First-principles data

an Al1 Cu2 Zr5(1 0 0) slab (I4/mmm) (8.6 Å film) was studied in r2SCAN, where its work function equals 3.7 eV. The (11-20) surface of ZrMo2SiC4 (P3m1) (3.4 Å film) was studied in r2SCAN, where its work function equals 3.6 eV. The (100) surface of perovskite SrIrO3 (Pnma) (11.2 Å film) was studied in r²SCAN+SOC (remark: doubtful: the cells may differ in a second way, such as a distortion that only some of them made, so their differences needn't come from the stated change), where its work function equals 5.2 eV. In the lab, SrIrO3 (orthorhombic perovskite, Pnma) shows a work function of 5.3 eV (film, XPS secondary electron cut-off). an Al5 Si1(10-10) slab (P-62m) (8.4 Å film) was studied in r²SCAN+rVV10, where its work function equals 4.3 eV. a Pt1 Sn1 Y1(10-10) slab (P-62m) (12.9 Å film) was studied in LDA, where its work function equals 3.6 eV. The (111) surface of MgGa3 (Pm-3m) (11.9 Å film) was studied in r2SCAN (remark: doubtful), where its work function equals 3.9 eV. Within LDA, a Cr1 Ni5(1 0 1) slab (P4/mmm) (9.5 Å film) is found to have a work function of 5.0 eV. The (110) surface of Fe2IrAl3 (P4/mmm) (6.2 Å film) was studied in r2SCAN (remark: doubtful), where its work function equals 4.7 eV. an Ag5 In1 Sr1(1 0 0) slab (I-4m2) (10.8 Å film) was studied in PBEsol, where its work function equals 4.1 eV. an ordered Ba1.5Ca0.5Mg(1 0 1) slab (P4/mmm) (8.2 Å film) was studied in HSE06, where its work function equals 2.6 eV. Within PBEsol, an Al3 Mo1 Ru4(1 0 0) slab (I4/mmm) (4.2 Å film) is found to have a work function of 4.9 eV. Within HSE06, a Co1 Ga1 Ti2(1 1 0) slab (P4/mmm) (3.9 Å film) is found to have a work function of 4.2 eV. Within HSE12, a Sc2 Se1(1 0 0) slab (Pnma) (10.8 Å film) is found to have a work function of 3.4 eV. a Ga1 O2 Pd1(11-20) slab (R-3m) (7.3 Å film) was studied in HSE06 (remark: doubtful), where its work function equals 4.3 eV. a Ru1 Ta3(1 1 0) slab (Fm-3m) (6.8 Å film) was studied in TASK, where its work function equals 4.3 eV. a Cr3 Pd7(1 0 0) slab (C2/m) (13.5 Å film) was studied in PBEsol (remark: not the ground state), where its work function equals 4.4 eV.